{"formula": "In2BaO4", "sg": "R-3m", "xc": "PET-OMAD-S+D3(BJ) (machine-learned potential)", "cell volume per atom [Å^3/atom]": 16.7, "experiment": "In2BaO4 (P21/c): volume = 14.68 Å³/atom (diffraction)"}
{"formula": "C5H7N11O6", "sg": "P-1", "xc": "optB88-vdW", "remark": "doubtful", "mh* (harmonic average over directions) [mₑ]": 5.173}
{"formula": "MgMnSe2", "sg": "P4/mmm", "xc": "MS-B86bl", "remark": "not the ground state", "maximum site-projected spin moment [μ_B]": 4.502}
{"formula": "MnBa2P2O8", "sg": "C2/m", "case": "under biaxial strain of -1.6% in the (001) plane", "xc": "DFT (PBEsol)", "cell volume per atom [Å^3/atom]": 15.8, "experiment": "unstrained MnBa2P2O8 (P21/c): volume = 14.89 Å³/atom (diffraction)"}